When Sc3RuGa2Zn3 (space group P-62m) is calculated with SOGGA, the calculated electronic band gap is 0.0 eV. When Al4B2N2As3P (space group P1) (pressurized to 5 GPa) is calculated with DFT-LDA (remark: doubtful: the gap is so narrow that the bands may be crossed or inverted), the calculated electronic band gap is 0.0 eV. We ran HSE06 hybrid DFT on Pb3SnS4 (space group C2/c) (uniaxially strained by -1.5% along [001], zero transverse strain) and found that its calculated electronic band gap is 0.4 eV. We ran AM05 on SnV2Te4 (space group C2/m) and found that its calculated electronic band gap is 0.0 eV. Experimentally, ZnTiO3 (R-3) has a band gap of 3.1 eV. We ran r2SCAN meta-GGA on LiNbO3-type ZnTiO3 and found that its calculated electronic band gap is 3.2 eV. We ran HSE06 hybrid DFT on ZrCoCu4 (space group F-43m) and found that its calculated electronic band gap is 0.0 eV. We ran HSE06 hybrid DFT on Cd2Al2SiGeO8F2 (space group C2) (-1.6% uniaxial strain along [010]) and found that its calculated electronic band gap is 4.5 eV. We ran HSE06 hybrid DFT on Ti3Mo5 (space group P4/mmm) and found that its calculated electronic band gap is 0.0 eV. We ran HSE06 hybrid DFT on Ba2SrY3Ag3Ga3 (space group Imm2) and found that its calculated electronic band gap is 0.0 eV. We ran HSE06 hybrid DFT on Cd3MgS2Se2 (space group Cmmm) (under uniaxial strain of -0.5% in the [010] direction) and found that its calculated electronic band gap is 0.6 eV. When Ga4Al3P3As4 (space group Imm2) is calculated with TM, the calculated electronic band gap is 1.3 eV. When monoclinic tetrathiafulvalene (C6H4S4) is calculated with MS1, the calculated electronic band gap is 1.7 eV. We ran GGA-PBEsol on Ca2ScRuO6 (space group C2/m) and found that its calculated electronic band gap is 0.0 eV. We ran HSE06 hybrid DFT on BaCeMn2O6 (space group P4/mmm) and found that its calculated electronic band gap is 0.0 eV. We ran DFT-LDA on C6H16Al2Cl4N2 (space group P-1) (at 1.5 GPa) and found that its calculated electronic band gap is 5.3 eV. When PX-phase PbTiO3 is calculated with HSE06 hybrid DFT, the calculated electronic band gap is 3.5 eV. We ran GGA-PBEsol on Pt3TeSe3S2 (space group Cm) (-1.5% (010) biaxial strain) and found that its calculated electronic band gap is 0.0 eV. When CoSi (space group C2/m) is calculated with HSE12, the calculated electronic band gap is 0.0 eV. We ran HSE06 hybrid DFT on Pb4SSe2Te (space group C2/m) (-1.5% (001) biaxial strain) (remark: doubtful: the step to a band edge, which was taken from another method's bands, may not hold here) and found that its calculated electronic band gap is 0.6 eV. When InSeCl7 (space group P1) (at 3 GPa) is calculated with TM, the calculated electronic band gap is 3.1 eV. When NiAg6 (space group I4/mmm) is calculated with DFT-LDA, the calculated electronic band gap is 0.0 eV. In the lab, unstrained SiO2 (quartz, P3121) shows a band gap of 9.0 eV (approximate). We ran DD-RSH-CAM on SiO2 (space group P2_1/c) (-2.25% (100) biaxial strain) and found that its calculated electronic band gap is 11.0 eV. When Ta2MnPd9 (space group I4/mmm) is calculated with GGA-PBEsol (remark: not the ground state), the calculated electronic band gap is 0.0 eV. We ran r2SCAN meta-GGA on Ti15In6Bi2As (space group Fmmm) and found that its calculated electronic band gap is 0.0 eV. When Ca2Co3Au (space group R-3m) is calculated with r2SCAN+rVV10, the calculated electronic band gap is 0.0 eV. When Pb2SnZnTe4 (space group P4/mmm) (pressurized to 2 GPa) is calculated with r2SCAN meta-GGA, the calculated electronic band gap is 0.0 eV. When ZnIn4P4Se (space group R3m) (fixed ZnIn4P4S cell) is calculated with HSE06 hybrid DFT, the calculated electronic band gap is 1.5 eV. We ran r2SCAN meta-GGA on Cr3FeCo4 (space group P2_1/m) and found that its calculated electronic band gap is 0.0 eV. When unstrained PbSe0.5S0.5 (alloy, Fm-3m) is measured, the band gap is 0.33 eV (300 K). We ran GGA-PBEsol on ordered PbSe0.5S0.5 (space group P4/mmm) (strained +3% in shear between [001] and [110]) and found that its calculated electronic band gap is 0.0 eV. We ran r2SCAN meta-GGA on NiCu2 (space group P-3m1) and found that its calculated electronic band gap is 0.0 eV. We ran rSCAN on PdNi7Si8 (space group Cm) and found that its calculated electronic band gap is 0.0 eV. We ran evGW0@PBEsol on YAuOTe (space group Cmme) and found that its calculated electronic band gap is 0.5 eV.